{"compound": "Zr4GeSn3", "space_group": "No. 215", "method": "PBEsol", "remark": "without LO-TO splitting", "highest zone-center phonon frequency [cm-1]": 229}
{"compound": "intermetallic Ca2Co3Au", "space_group": "No. 166", "method": "r²SCAN", "remark": "without LO-TO splitting", "highest zone-center phonon frequency [cm-1]": 235}
{"compound": "In2Ga2S3Se", "space_group": "No. 160", "system": "+1% (0001) biaxial strain", "method": "r²SCAN+D3(BJ)", "remark": "without LO-TO splitting", "highest zone-center phonon frequency [cm-1]": 319}
{"compound": "Mg2ZnCdPt2O8", "space_group": "No. 44", "system": "-0.5% axial strain in the [010] direction", "method": "PBEsol", "remark": "without LO-TO splitting", "highest zone-center phonon frequency [cm-1]": 671}
{"compound": "PbCd2SSe2", "space_group": "No. 156", "method": "r²SCAN", "remark": "without LO-TO splitting", "highest zone-center phonon frequency [cm-1]": 221}
{"compound": "magnesium cadmium oxide Mg3CdO4", "space_group": "No. 47", "system": "+0.75% axial strain in the [100] direction", "method": "r²SCAN", "remark": "without LO-TO splitting", "highest zone-center phonon frequency [cm-1]": 584}
{"compound": "ScSBr", "space_group": "No. 12", "method": "rVV10", "remark": "without LO-TO splitting", "highest zone-center phonon frequency [cm-1]": 328}
{"compound": "Mg4SeTe3", "space_group": "No. 121", "system": "+0.8% (001) biaxial strain", "method": "r²SCAN", "remark": "without LO-TO splitting", "highest zone-center phonon frequency [cm-1]": 290}
{"compound": "CuGa2PSe2", "space_group": "No. 119", "method": "PET-OMat-S (machine-learned potential)", "remark": "without LO-TO splitting", "highest zone-center phonon frequency [cm-1]": 340}
{"compound": "NiAs-type IrSn", "space_group": "P63/mmc", "system": "+1.5% biaxial strain in the (11-20) plane", "method": "PBEsol", "remark": "without LO-TO splitting", "highest zone-center phonon frequency [cm-1]": 174}
{"compound": "intermetallic HfTiNbAu", "space_group": "No. 99", "method": "PBEsol", "remark": "without LO-TO splitting", "highest zone-center phonon frequency [cm-1]": 244}
{"compound": "CuPt-ordered GaAlAs2", "space_group": "R3m", "method": "r²SCAN", "remark": "without LO-TO splitting", "highest zone-center phonon frequency [cm-1]": 364}
{"compound": "intermetallic MgZn3Zr4Rh4", "space_group": "No. 107", "system": "uniaxial strain ∥ [001]: -2.4%, transverse dimensions constant", "method": "PET-OMat-S (machine-learned potential)", "remark": "without LO-TO splitting", "highest zone-center phonon frequency [cm-1]": 307}
{"compound": "mercury cadmium selenide HgCd3Se4", "space_group": "No. 215", "method": "r²SCAN", "remark": "without LO-TO splitting", "highest zone-center phonon frequency [cm-1]": 180}
{"compound": "Y3ZrO", "space_group": "Pm-3m", "method": "r²SCAN", "remark": "without LO-TO splitting", "highest zone-center phonon frequency [cm-1]": 306}
{"compound": "potassium yttrium bismuth sulfide K2YBiS4", "space_group": "No. 10", "system": "+0.75% axial strain in the [100] direction", "method": "HSE06", "remark": "without LO-TO splitting", "highest zone-center phonon frequency [cm-1]": 267}
{"compound": "Ba2Eu2InGa3Al4", "space_group": "No. 107", "method": "PBEsol", "remark": "without LO-TO splitting", "highest zone-center phonon frequency [cm-1]": 264}
{"compound": "niobium sulfide NbS2", "space_group": "No. 166", "experiment": "NbS2 (3-layer polytype, R3m): highest zone-centre phonon = 450 cm⁻¹ (Raman spectroscopy)", "method": "LDA", "remark": "without LO-TO splitting", "highest zone-center phonon frequency [cm-1]": 407}
{"compound": "Ba2TaO4", "space_group": "I4/mmm", "system": "at 2 GPa", "method": "HSE12", "remark": "without LO-TO splitting", "highest zone-center phonon frequency [cm-1]": 555}
{"compound": "intermetallic Ca2LaY", "space_group": "No. 99", "method": "PBEsol", "remark": "without LO-TO splitting", "highest zone-center phonon frequency [cm-1]": 163}
{"compound": "nickel boride Ni2B", "space_group": "No. 140", "system": "+2% equibiaxial strain in (001), other strain components zero", "method": "r²SCAN", "remark": "without LO-TO splitting", "highest zone-center phonon frequency [cm-1]": 450}
{"compound": "Ga3NAs2", "space_group": "P3m1", "system": "+1.2% biaxial strain in the (10-10) plane", "method": "MACE-MPA-0 (machine-learned potential)", "remark": "without LO-TO splitting", "highest zone-center phonon frequency [cm-1]": 505}
{"compound": "Sr2CdAsSb", "space_group": "Cmc21", "system": "+1.5% biaxial strain in the (010) plane", "method": "PBEsol", "remark": "without LO-TO splitting", "highest zone-center phonon frequency [cm-1]": 162}
{"compound": "intermetallic ScHfCo4", "space_group": "No. 216", "method": "PBEsol", "remark": "without LO-TO splitting", "highest zone-center phonon frequency [cm-1]": 332}